Compound; Space group; System; Method; Result; observed
In3Al3As4Sb2; Cm; neutral O interstitial, 36-atom cell; HSE06; "theoretical widest gap near the Fermi level 0.675 eV; theoretical gap between filled and empty levels 0.675 eV"; -
BeZn3Te4; P-43m; substitutional cadmium impurity at the zinc site, 1 of 12 replaced; revPBE0; "theoretical widest gap near the Fermi level 3.293 eV; theoretical gap between filled and empty levels 3.293 eV"; -
SiO2; P1; substitutional sulfur impurity at the oxygen site (site 8 of 8), 1 of 40 replaced; evGW0@r2SCAN; "theoretical widest gap near the Fermi level 8.561 eV; theoretical gap between filled and empty levels 8.561 eV"; undoped SiO2 (phase not stated): band gap = 9.0 eV (indirect)
MgCdZn2O4; P-42m; substitutional aluminum impurity at the magnesium site, 1 of 4 replaced; MGGAC; "theoretical widest gap near the Fermi level 1.396 eV; theoretical gap between filled and empty levels 0.000 eV"; -
Mg5ZnO6; P4/mmm; -; r2SCAN+rVV10; "theoretical widest gap near the Fermi level 3.578 eV; theoretical gap between filled and empty levels 3.578 eV"; -
AgCu2VSe4; P-42m; neutral Ag-on-Cu antisite, 32-atom cell; PBEsol+U; "theoretical widest gap near the Fermi level 1.040 eV; theoretical gap between filled and empty levels 1.040 eV"; -
Rb2AuBi; Cmcm; substitutional platinum impurity at the gold site, 1 of 8 replaced; HSE06; "theoretical widest gap near the Fermi level 0.520 eV; theoretical gap between filled and empty levels 0.503 eV; net spin moment of the cell 1 μB; largest spin moment on one atom 0.296 μB"; -
YSc3Al2N6; P2/m; neutral antisite yttrium on the scandium sublattice (site 2 of 2), 24-atom supercell; HISS; "theoretical widest gap near the Fermi level 1.890 eV; theoretical gap between filled and empty levels 1.890 eV"; -
trigonal Se; P3121; Ag substituting for Se, 5.56% Ag; r2SCAN+D3(BJ)-ATM; theoretical widest gap near the Fermi level 0.337 eV; undoped Se (grey (trigonal), P3121): band gap = 1.8 eV
TlNiGaF6; P312; neutral lithium interstitial, 27-atom supercell; HSE06; "theoretical widest gap near the Fermi level 4.555 eV; theoretical gap between filled and empty levels 0.000 eV; net spin moment of the cell 5 μB; largest spin moment on one atom 1.537 μB"; -
NiV2F12; P-1; -; DD-r2SCANH; "theoretical widest gap near the Fermi level 4.404 eV; theoretical gap between filled and empty levels 4.404 eV; largest spin moment on one atom 1.824 μB"; -
CuBiSF2; Cmcm; neutral vacant fluorine site, 30-atom supercell; HSE06; "theoretical widest gap near the Fermi level 1.498 eV; theoretical gap between filled and empty levels 0.000 eV"; -
double perovskite Sr2InSbO6; -; neutral vacant indium site, 40-atom supercell; PBE0; "theoretical widest gap near the Fermi level 2.444 eV; theoretical gap between filled and empty levels 0.864 eV; net spin moment of the cell 3 μB; largest spin moment on one atom 0.578 μB"; Sr2InSbO6 (P21/c): optical gap = 4.0 eV (roughly, leaving aside a weak absorption at lower energies, at room temperature, by diffuse reflectance, on a powder)
ZnGaNO; Pca2_1; substitutional selenium impurity at the nitrogen site, 1 of 8 replaced; r2SCAN; "theoretical widest gap near the Fermi level 1.542 eV; theoretical gap between filled and empty levels 0.000 eV"; -
sillimanite (Al2SiO5); Pnma; -; DD-r2SCANH; "theoretical widest gap near the Fermi level 9.379 eV; theoretical gap between filled and empty levels 9.379 eV"; band gap = 9.1 eV (single crystal, XPS valence edge plus core-level electron energy loss onset)
Ba2Sc2O5; P4/mmm; Sr substituting for Ba (8-fold site), 1 in 8; HSE06; "theoretical widest gap near the Fermi level 3.104 eV; theoretical gap between filled and empty levels 3.104 eV"; -